Simulation summary

Within BEEF-vdW, with its ensemble's spread, aluminum iodide in P2$_{1}$/c, no. 14 is found to have an E$_{form}$ of -0.7 eV per atom. In the lab, it shows a formation enthalpy of -301 kJ/mol.
rock-salt strontium oxide was studied in DFT-PBE, where its E$_{form}$ equals -2.7 eV per atom. Measurements on it find a formation enthalpy of -592 kJ/mol (NaCl type, 298 K).
Within vdW-DF2, Mg$_{10}$Si$_{3}$O$_{14}$(OH)$_{4}$ in Pnn2, no. 34 is found to have an average volume per atom of 9 Å^3/atom. As measured, it has a volume of 8.94 Å³/atom (diffraction).
Within DFT-r2SCAN, europium manganite in Pnma, no. 62 is found to have an average volume per atom of 11 Å^3/atom. Experimentally, it has a volume of 11.67 Å³/atom (diffraction).